First-principles data

Within HSEsol, rutile-type ZrO2 (under an applied pressure of 8 GPa) is found to have a calculated smallest valence-to-conduction band gap at the same k-point of 5.347 eV. As measured, ZrO2 (monoclinic, P21/c) at ambient pressure has a smallest direct gap of 5.3 eV (electron energy loss spectroscopy). Within DSH, CsNO3 (Pmmn) is found to have a calculated smallest valence-to-conduction band gap at the same k-point of 8.755 eV. CuNO3 (R-3c) was studied in HSEsol, where its calculated smallest valence-to-conduction band gap at the same k-point equals 1.932 eV, its m_h* (harmonic average over directions) equals 2.830 m_e, its shear modulus (VRH average) equals 13.19 GPa, its VRH-averaged elastic modulus E equals 37.05 GPa, its elastic constant C11 equals 103.5 GPa and its elastic constant C12 equals 71.98 GPa. SnGeSi4 (I-4m2) ((001) biaxial strain, ε_∥ = -2.25%, ε_⊥ = 0) was studied in HSE06 hybrid DFT, where its calculated smallest valence-to-conduction band gap at the same k-point equals 0.854 eV. Within HSE06 hybrid DFT, AgBa2O2Br (R-3m) is found to have a calculated smallest valence-to-conduction band gap at the same k-point of 4.057 eV. Lu2MgSiO6 (I4/m) was studied in DD-r2SCANH, where its calculated smallest valence-to-conduction band gap at the same k-point equals 6.585 eV. Within HSE06 hybrid DFT, orthorhombic WO3 (Pbcn) (under an applied pressure of 12 GPa) is found to have a calculated smallest valence-to-conduction band gap at the same k-point of 2.985 eV. Measurements on WO3 (P21/c) at ambient pressure find a smallest direct gap of 3.5 eV (direct optical gap, photoelectrochemical). Within GGA-PBEsol, Al3In2As3P2 (Imm2) is found to have a calculated smallest valence-to-conduction band gap at the same k-point of 1.088 eV.